At the DFT-r2SCAN level, K2CdFCl3 (space group Immm, #71) shows a calculated bandgap energy of 4.24 eV. At the PBEsol+U level, CdMgZnTe3 (space group Cc, #9) shows an electron effective mass of 0.11 m0. At the HISS level, Fe4Al3Si (space group P4/mmm) shows a calculated bandgap energy of 0.00 eV. At the optB86b-vdW level, Ti2PdAg (space group Fm-3m, #225) (remark: doubtful: it includes the strain energy of another functional's geometry) shows a heat of formation of -0.14 eV atom⁻¹. At the DFT-PBEsol level, Li2Ga2Se3Te (space group C2, #5) (+2% (010) biaxial strain) shows an E_strain of 3.028 meV per atom and a direction-averaged in-plane stress σip (positive for tension) of 0.974 GPa. At the DFT-HSE06 level, rutile stannic oxide shows a mean atomic volume of 12.1 Å³/atom. In experiments on it, the volume is 11.91 Å³/atom (diffraction). According to HLE17, TeAsBr (space group P3m1) has an electron effective mass of 0.29 m0. At the DFT-r2SCAN level, In2SnO5 (space group Cmcm, #63) shows a mean atomic volume of 14.1 Å³/atom. According to DFT (LDA), Cs2I2S5O (space group Cm, #8) has an electron effective mass of 0.36 m0. At the DFT-HSE06 level, Eu4Pt (space group P2/m, #10) shows a density of states within about 0.2 eV of the Fermi energy of 0.615 states/eV per atom, a spin polarization around the Fermi energy of 31.40 % and a maximum atom-resolved spin moment of 6.991 μB. At the DFT-HSE06 level, wurtzite aluminium phosphide (under 6 GPa pressure) shows a calculated Eg (direct) of 3.458 eV. When AlP (F-43m) at ambient pressure is measured, the smallest direct gap is 3.62 eV. At the DFT-r2SCAN level, BaCuSeF (space group P4/nmm, #129) shows a heat of formation of -2.27 eV atom⁻¹. At the mTASK level, Ga2Al3N5 (space group R3m, #160) shows a reciprocal of the direction-averaged inverse hole effective mass of 0.550 m0. According to AM05, CsRb5Au2C8N8 (space group P1, #1) (remark: doubtful: it includes the strain energy of another functional's geometry) has a ΔE_mix vs. R3c Cs3AuC4N4 and R3c Rb3AuC4N4 of 0.609 meV per atom. According to AFQMC, CaMgH2N2 (space group Pnnm, #58) has an atomization energy per atom of 3.662 eV atom⁻¹. At the MACE-MPA-0 (machine-learned potential) level, ZnRh2Pt (space group I4/mmm, #139) shows an incompressibility of 215 GPa. At the DFT-PBEsol level, Al3N2P (space group I-4m2, #119) (remark: doubtful: the gap is so narrow that the bands may be crossed or inverted) shows a calculated bandgap energy of 0.09 eV. According to DFT-HSE06, CsNaMnTe2 (space group I-4m2, #119) has a calculated bandgap energy of 2.28 eV. At the DFT-r2SCAN level, Mg2Cd4SeTe5 (space group P3m1) shows a cell length a of 4.569 Å, a c lattice constant of 22.29 Å, a mass density of 5.008 g/cc and an average nearest-neighbour interatomic distance of 2.764 Å. According to DFT-HSE06, Al3BN2P2 (space group P-4m2) has a calculated bandgap energy of 1.13 eV. According to PET-OMat-S (machine-learned potential), LiFeF6 (space group R-3, #148) (under +3.6% shear between [0001] and [11-20]) has a lowest q = 0 optical phonon frequency ν_opt (minus sign if imaginary) of 90.73 cm⁻¹. According to DFT-PBEsol, C54 TiGe2 (space group Fddd) (-0.5% biaxial strain in the (001) plane) (remark: without LO-TO splitting) has a top zone-centre optical mode of 316 cm⁻¹. According to DFT (LDA), CaWO4 (space group I41/a) (+1.5% biaxial strain in the (001) plane) has a mean atomic volume of 12.5 Å³/atom. In the lab, unstrained CaWO4 (I41/a) shows a volume of 13.04 Å³/atom (298 K, diffraction). According to r²SCAN+rVV10, CrB4 (chromium tetraboride) (space group Immm, #71) has a mean atomic volume of 7.3 Å³/atom. Experiment gives it a volume of 7.48 Å³/atom (293 K, diffraction).